rev-vdW-DF2 gives trigonal W<sub>3</sub>TaS<sub>6</sub>Te<sub>2</sub> (space group P3m1, no. 156) a calculated E<sub>g</sub> of 0.00 eV.
HSE06@PBE predicts that trigonal Al<sub>4</sub>TeSe<sub>2</sub>S (space group P3, no. 143) ((0001) plane strained biaxially by +1%) has a calculated E<sub>g</sub> of 1.72 eV.
In the lab, BP (F-43m) shows a band gap of 2.0 eV (300 K). HSEsol gives zincblende BP (space group F-43m, no. 216) a calculated E<sub>g</sub> of 1.91 eV.
PBEsol gives rhombohedral MgBe<sub>3</sub>S<sub>3</sub>Se (space group R3m, no. 160) a calculated E<sub>g</sub> of 1.36 eV.
In the lab, SiO2 (quartz, P3121) shows a band gap of 9.3 eV (single crystal, 298 K, indirect). r2SCAN predicts that hexagonal SiO<sub>2</sub> (space group P6<sub>4</sub>22, no. 181) has a calculated E<sub>g</sub> of 6.29 eV.
HSE06 predicts that monoclinic NiMgPd<sub>2</sub>O<sub>4</sub> (space group C2/m, no. 12) has a calculated E<sub>g</sub> of 0.00 eV.
HSEsol gives monoclinic GeSiO<sub>4</sub> (space group P2<sub>1</sub>, no. 4) (under uniaxial strain of +1% in the [100] direction) a calculated E<sub>g</sub> of 6.42 eV.
PBE+D3(BJ) gives tetragonal AlInCu<sub>2</sub>S<sub>4</sub> (space group I-4, no. 82) ((001) plane strained biaxially by +2%, remaining dimensions unchanged) a calculated E<sub>g</sub> of 0.84 eV.
r²SCANh predicts that tetragonal FeLiF<sub>4</sub> (space group I4<sub>1</sub>/amd, no. 141) (under 7.5 GPa pressure) (remark: not the ground state) has a calculated E<sub>g</sub> of 3.51 eV.
r²SCAN+rVV10 predicts that AlBSb2 (space group C2/m) has a calculated E<sub>g</sub> of 0.00 eV.
HSE06@PBE gives orthorhombic SnGeS<sub>2</sub> (space group Pmc2<sub>1</sub>, no. 26) a calculated E<sub>g</sub> of 1.44 eV.
PBEsol predicts that trigonal HgCdS<sub>2</sub> (space group P3m1, no. 156) has a calculated E<sub>g</sub> of 0.16 eV.
HSE03 predicts that PbZnSTe (space group R3m) has a calculated E<sub>g</sub> of 1.19 eV.
rSCAN gives trigonal Zr<sub>2</sub>TiO<sub>6</sub> (space group P-3m1, no. 164) a calculated E<sub>g</sub> of 2.33 eV.
In experiments on GaLiO2 (Pna21), the band gap is 5.6 eV (orthorhombic). HSE06@PBE predicts that orthorhombic GaLiO<sub>2</sub> (space group Pna2<sub>1</sub>, no. 33) has a calculated E<sub>g</sub> of 5.03 eV.
PBEsol predicts that cubic CuCo (space group Fd-3m, no. 227) has a calculated E<sub>g</sub> of 0.00 eV.